Benchmark for Ti4CoBi2 (I4/mcm)

### Lattice constant c
| source | value | notes |
|---|---|---|
| DFT-PBE | 4.868 Å | calculated |
| DFT-PBEsol | 4.807 Å | calculated |
| measured | 4.882 Å | X-ray diffraction |

### Lattice constant a
| source | value | notes |
|---|---|---|
| DFT-PBEsol | 10.44 Å | calculated |
| DFT-PBE | 10.6 Å | calculated |
| measured | 10.506 Å | X-ray diffraction |